Calculated properties

We ran PBEsol+DMFT on MoWGe4 (No. 65) and found that its long-time d-shell moment in the paramagnet (maximum over sites) is 0.000 μ_B, its highest instantaneous on-site magnetic moment of the d electrons is 1.709 μ_B and its effective mass enhancement is 1.041.

We ran r2SCAN on scheelite LuVO4 (remark: without LO-TO splitting) and found that its highest-frequency Γ mode without LO–TO splitting is 843 cm-1. Experiment gives LuVO4 (I41/a) a highest zone-centre phonon of 830 cm⁻¹ (Raman).